Computed values

BaAuSn (space group Imm2) by PET-OMat-S (machine-learned potential) (remark: without LO-TO splitting) -> highest Γ-point phonon frequency 128 cm^-1
BaO₂ (space group Cmcm) by PBEsol (remark: without LO-TO splitting) -> highest Γ-point phonon frequency 895 cm^-1; vs measured: BaO2 (I4/mmm): highest zone-centre phonon 843 cm⁻¹ (powder, Raman)
Cs₃Au₃P₂ (space group R3̄m), under uniaxial strain of +2.25% in the [112̄0] direction by HSE06 (remark: without LO-TO splitting) -> highest Γ-point phonon frequency 299 cm^-1
Mg₅SSeTe₃ (space group R3m) by HSE06 (remark: without LO-TO splitting) -> highest Γ-point phonon frequency 371 cm^-1
InB₄N₃As₂ (space group R3m) by PBEsol (remark: without LO-TO splitting) -> highest Γ-point phonon frequency 1088 cm^-1
HgCd₄STe₄ (space group R3m) by MACE-MPA-0 (machine-learned potential) (remark: without LO-TO splitting) -> highest Γ-point phonon frequency 243 cm^-1
Pd₃CuIn₂ (space group P4/mmm) by MACE-MPA-0 (machine-learned potential) (remark: without LO-TO splitting) -> highest Γ-point phonon frequency 169 cm^-1
MoSn₃S₆Se₂ (space group C2/m) by PBEsol (remark: without LO-TO splitting) -> highest Γ-point phonon frequency 318 cm^-1
CuAl2-type Ta₂Ni, biaxially strained by +1.5% in the (001) plane by r2SCAN (remark: without LO-TO splitting) -> highest Γ-point phonon frequency 353 cm^-1
Cr₂Ta₂C₃ (space group C2/m), biaxially strained by +3% in the (010) plane, cell otherwise fixed by r2SCAN (remark: without LO-TO splitting) -> highest Γ-point phonon frequency 684 cm^-1
AlB₄Sb₅ (space group R3m) by PBEsol (remark: without LO-TO splitting) -> highest Γ-point phonon frequency 594 cm^-1
SrCa₃Ag₆Ga₂ (space group R3m) by PBEsol (remark: without LO-TO splitting) -> highest Γ-point phonon frequency 191 cm^-1
Na2RbRhCl6 (space group R3) by PET-OMat-S+D3(BJ) (machine-learned potential) (remark: without LO-TO splitting) -> highest Γ-point phonon frequency 306 cm^-1
GaAl3As3Sb (space group Cm) by PBEsol (remark: without LO-TO splitting) -> highest Γ-point phonon frequency 355 cm^-1
Mo₂SSe₂Te (space group P3m1), with the lattice vectors of Sn₂SSe₂Te by rVV10 (remark: without LO-TO splitting) -> highest Γ-point phonon frequency 209 cm^-1
Ba₃Sc₄O₉ (space group R3̄) by PBEsol (remark: without LO-TO splitting) -> highest Γ-point phonon frequency 717 cm^-1
c-BP, under uniaxial strain of -1.2% in the [001] direction by r2SCAN (remark: without LO-TO splitting) -> highest Γ-point phonon frequency 827 cm^-1; vs measured: unstrained BP (zinc blende, F-43m): highest zone-centre phonon 794 cm⁻¹ (300 K, Raman scattering)
RbSc₂Cl₇ (space group Cmmm) by r2SCAN+D3(BJ)-ATM (remark: without LO-TO splitting) -> highest Γ-point phonon frequency 307 cm^-1
Ge₅Si₃ (space group R3m), under uniaxial strain of +2.4% in the [112̄0] direction by HSEsol (remark: without LO-TO splitting) -> highest Γ-point phonon frequency 420 cm^-1
HfTaCu (space group P4/nmm) by HSE12 (remark: without LO-TO splitting) -> highest Γ-point phonon frequency 175 cm^-1
D022 TaNi₃ (space group I4/mmm), biaxially strained by +2.4% in the (100) plane, cell otherwise fixed by EAM (force field) (remark: without LO-TO splitting) -> highest Γ-point phonon frequency 263 cm^-1
TiCu2Al (space group Fm-3m), -1.5% uniaxial strain along [110] by HISS (remark: without LO-TO splitting) -> highest Γ-point phonon frequency 313 cm^-1
Hf₃ZrGa₂C₂ (space group P3m1) by PBEsol (remark: without LO-TO splitting) -> highest Γ-point phonon frequency 605 cm^-1
InGa₄N₂As₃ (space group R3m) by r2SCAN (remark: without LO-TO splitting) -> highest Γ-point phonon frequency 618 cm^-1